First-principles data

Q: What does PET-OMat-S (machine-learned potential) give for Ni3Sn4 [C2/m]?
A: The cell volume per atom is 18.2 Å³ per atom.
When Ni3Sn4 (C2/m) is measured, the volume is 17.86 Å³/atom (diffraction).

Q: What does r²SCAN give for an antimony substitutional on niobium (Sb_Nb) (site 4 of 5) in Nb₅TaZr₂N₅ [Pmm2, No. 25] (1 in 10)?
A: The substitution energy is 4.31 eV.

Q: What does LDA give for Ba₂K₅Sb₃ (100) [I4/mmm, No. 139] (11.6 Å film)?
A: The E_vac − E_VBM is 2.01 eV.

Task: estimate the r²SCAN result for a neutral F vacancy in α-AlF3 [R-3c] (32-atom cell).
Answer: theoretical max. energy gap near E_F 5.380 eV and theoretical ε(lowest unoccupied) − ε(highest occupied) 1.920 eV
Measurements on undoped AlF3 (R-3c) find a band gap of 11.0 eV (approximate value).